DFT results

Formula	Symmetry	observed	Method	Remark	Result
LiPdF2	P63/mmc	-	r²SCAN	the magnetic order is undecided	largest local moment 0.08 μ_B; saturation magnetization 0.00 T; absolute spin polarisation at the Fermi level 0.0 %; ferromagnetic stabilization energy relative to the lowest competing magnetic order -1 meV per magnetic atom
LiCo2P2	I4/mmm	-	r²SCAN	the magnetic order is undecided	largest local moment 0.17 μ_B; saturation magnetization 0.05 T; absolute spin polarisation at the Fermi level 23 %; ferromagnetic stabilization energy relative to the lowest competing magnetic order 3 meV per magnetic atom
CaCoC	P42/mmc	-	r²SCAN	-	largest local moment 1.66 μ_B; saturation magnetization 0.00 T; absolute spin polarisation at the Fermi level 0.0 %; ferromagnetic stabilization energy relative to the lowest competing magnetic order -131 meV per magnetic atom
MnSbS2Br	C2/m	-	r2SCAN+rVV10	-	largest local moment 4.38 μ_B; saturation magnetization 0.00 T; ferromagnetic stabilization energy relative to the lowest competing magnetic order -28 meV per magnetic atom
Rh2CoSn	I4/mmm	saturation moment per atom 0.61 μB	r²SCAN	-	largest local moment 2.13 μ_B; saturation magnetization 0.55 T; absolute spin polarisation at the Fermi level 21 %
CeTcPN	P4/nmm	-	r²SCAN	-	largest local moment 0.26 μ_B; saturation magnetization 0.05 T; absolute spin polarisation at the Fermi level 10 %; ferromagnetic stabilization energy relative to the lowest competing magnetic order 7 meV per magnetic atom
Zr3F11	C2	-	r²SCAN	-	largest local moment 0.29 μ_B; saturation magnetization 0.06 T
CuCrSe2	R3m	-	HSE06	-	largest local moment 3.02 μ_B; saturation magnetization 0.00 T; ferromagnetic stabilization energy relative to the lowest competing magnetic order -4 meV per magnetic atom